Calculated properties

Within PET-MAD-S 1.6 (machine-learned potential), V4GaGe [P4/mmm] is found to have a formation energy per atom of -0.27 eV atom⁻¹.
Within HSE06+D3(BJ), Sb2Se3 [P-3m1] is found to have a calculated bandgap of 0.23 eV. Experiment gives Sb2Se3 (phase not stated) a band gap of 1.2 eV (direct, approximate value).
Within PBEsol, CuAu3Ag2In4Sn2 [C2] (remark: doubtful: a label or description may not fit the structure that was computed) is found to have a mean density of states in a window of roughly ±0.4 eV centred on E_F of 0.396 states/eV per atom and a relative energy E_rel (reference: Fmm2 ordering) of 0.710 meV atom⁻¹.
CH2ClI [Pna21] was studied in optB86b-vdW, where its m_h* (harmonic average over directions) equals 2.720 m_0.
MoPt3S8 [C2/m] was studied in BEEF-vdW, where its mean density of states in a window of roughly ±0.4 eV centred on E_F equals 0.313 states/eV per atom.
BaSr3Pd [I4mm] was studied in HSE06, where its lowest zone-center optical phonon frequency (negative if imaginary) equals 55.13 cm^-1.
Within r²SCAN, Ba6SnO8 [Fm-3m] (+3% biaxial strain in the (001) plane) is found to have an atomic volume of 21.7 Å³ per atom.
Within PBEsol, CoTe [I-4m2] is found to have a mean density of states in a window of roughly ±0.4 eV centred on E_F of 1.148 states/eV per atom.
B4N3P [Amm2] was studied in v2-sregTM, where its m_h* (harmonic average over directions) equals 0.293 m_0.
Within TPSS, Sn6GeSi3 [R3m] (+3% biaxial strain in the (0001) plane) (remark: doubtful: the k-mesh, or the interpolation on it, may be too coarse) is found to have a mean density of states in a window of roughly ±0.2 eV centred on E_F of 0.087 states/eV per atom.
CuAuInAlTe4 [I-4] (+0.8% biaxial strain in the (110) plane) was studied in HSE06, where its lattice strain Δd/d_0 of the (110) planes equals -0.587 %.
Within GW (G0W0@r2SCAN), Sr3PbS4 [P4/mmm] is found to have a calculated bandgap of 2.27 eV.
Cs2PbF2Br4 [C2/m] (on the lattice of Cs2SnF2Br4) was studied in B3PW91, where its calculated minimum direct band gap equals 2.745 eV.
Within HISS, Mg3NbAu4 [P4/mmm] is found to have a calculated bandgap of 0.00 eV.
In2VF6 [C2/m] (spins alternating (010) planes) was studied in HSE06, where its magnetization M equals 0.00 μB/atom.
AgSnAs [C2] was studied in PBEsol, where its atomic volume equals 23.6 Å³ per atom.
Within HSE06, AuVF6 [R-3] (+3% uniaxial strain along [0001], other dimensions held) is found to have a calculated minimum direct band gap of 2.056 eV, an E_strained − E_unstrained of -0.455 meV atom⁻¹ and a uniaxial stress σ (positive in tension) of 0.349 GPa.
BaCaPH [P63mc] was studied in HSE06, where its formation energy per atom equals -0.98 eV atom⁻¹.
CdAlInS2Te2 [C2] was studied in HSE06@PBE, where its calculated bandgap equals 1.87 eV.
FrCsNaSb [P-3m1] was studied in PBEsol, where its K_0 equals 11 GPa.
Within HSE06, wurtzite-stannite Ag2HgSnSe4 (-1% uniaxial strain along [001]) is found to have a calculated minimum direct band gap of 0.467 eV.
In6S7 [P21/m] (-1.5% biaxial strain in the (010) plane) was studied in HSE06, where its calculated bandgap equals 0.67 eV. Measurements on unstrained In6S7 (P21/m) find a band gap of 0.64 eV (single crystal, electrical conductivity and Hall coefficient against temperature).
In2S3 [Cc] (-4.5% uniaxial strain along [010], other dimensions held) was studied in PBEsol+D3, where its m_h* (harmonic average over directions) equals 0.949 m_0.
Within r²SCAN, Al5N3PAs [R3m] (at 5 GPa) is found to have an atomic volume of 13.7 Å³ per atom.